DFT-LDA run on AgNCO (Cmcm, no. 63), +2% biaxial strain parallel to (100) (remark: doubtful: it relaxed to a cell whose proportions differ from the given one's by over 8%) finished: V/N = 13.0 Å3/atom
HSE run on rock-salt GaTe (Fm-3m, no. 225), uniaxially strained by -2% along [111] finished: V/N = 25.1 Å3/atom [expt.: unstrained GaTe (C2/m): volume = 29.94 Å³/atom (diffraction)]
r²SCAN run on LaRuP (P63/mmc, no. 194) finished: V/N = 20.6 Å3/atom
HSE run on ZrOSe (P4/nmm, no. 129) finished: V/N = 14.8 Å3/atom
HSE12 run on CoPt2Cu3 (Cmcm) (remark: doubtful) finished: V/N = 13.5 Å3/atom
GGA-PBEsol run on Li2NiO2 (R-3m) finished: V/N = 10.2 Å3/atom [expt.: Li2NiO2 (Immm): volume = 9.39 Å³/atom (diffraction)]
HSE run on In6Al2N5As3 (Cm, no. 8) finished: V/N = 17.9 Å3/atom
r²SCAN+D3(BJ) run on K5CuSb2 (R-3m, no. 166) finished: V/N = 34.6 Å3/atom
r²SCAN run on Mg2CdZnS4 (Cm, no. 8) finished: V/N = 22.5 Å3/atom
MS2 run on SnGeSi6 (Pmm2, no. 25), under 1 GPa finished: V/N = 21.7 Å3/atom
r²SCAN run on Sc2InC (R3m) finished: V/N = 18.5 Å3/atom
r²SCAN-L run on GeSi2C3 (P3m1, no. 156) finished: V/N = 10.9 Å3/atom
r²SCAN+SOC run on RbIn2ClBr2 (I4/mmm) finished: V/N = 36.4 Å3/atom
MACE-MPA-0 (machine-learned potential) run on ZnHg4Se4Te (I-4m2, no. 119) finished: V/N = 30.5 Å3/atom
GGA-PBEsol run on BaZnBO3F (P-6), +2% biaxial strain in the (11-20) plane finished: V/N = 13.7 Å3/atom [expt.: unstrained BaZnBO3F (P-6): volume = 13.59 Å³/atom (diffraction)]
r²SCAN run on tetragonal Heusler FeRh2Sn (remark: not the ground state) finished: V/N = 15.0 Å3/atom
DFT-LDA run on ZnCd4SSe4 (Imm2, no. 44) finished: V/N = 25.6 Å3/atom
DFT-LDA run on Y2S2BrI (Pmm2, no. 25) finished: V/N = 29.5 Å3/atom
r²SCAN run on CaSiN2 (I-42d, no. 122), under 15 GPa finished: V/N = 10.9 Å3/atom [expt.: CaSiN2 (Pbca) at ambient pressure: volume = 12.11 Å³/atom (150 K, diffraction)]
PET-OMat-S+D3(BJ) (machine-learned potential) run on MgAg2SiS4 (I-42m, no. 121), under 4 GPa finished: V/N = 20.1 Å3/atom
HSE run on ZrTiC (C2/m, no. 12) finished: V/N = 15.1 Å3/atom
r²SCAN run on In2Ga2AsP2Sb (P2) finished: V/N = 25.7 Å3/atom
HSE run on MgZn4Se2Te3 (I-4m2, no. 119) finished: V/N = 27.3 Å3/atom
SevenNet-0 (machine-learned potential) run on CuAuAgIn (P42/mmc, no. 131) finished: V/N = 17.4 Å3/atom
r²SCAN+SOC run on Pb5SSe2Te2 (I4mm, no. 107) finished: V/N = 31.6 Å3/atom
DFT-LDA run on Lu3C2 (P-3m1, no. 164) finished: V/N = 17.7 Å3/atom
GAM run on Hg2Cd4SeTe5 (P3m1, no. 156) finished: V/N = 37.7 Å3/atom
HSE run on YCoAl2 (Cmcm, no. 63), uniaxially strained by +0.5% along [100] finished: V/N = 17.5 Å3/atom
SevenNet-l3i5 (machine-learned potential) run on HHgOF (Pnma, no. 62) finished: V/N = 14.0 Å3/atom [expt.: HHgOF (P212121): volume = 12.59 Å³/atom (diffraction)]
GGA-PBEsol run on CaCuO2 (P4/mmm), -2% uniaxial strain along [100] finished: V/N = 11.4 Å3/atom
OFR2 run on BaIrGe2 (R-3m, no. 166) finished: V/N = 22.5 Å3/atom
r²SCAN run on CaY2Cu2Au (I4mm, no. 107) finished: V/N = 22.0 Å3/atom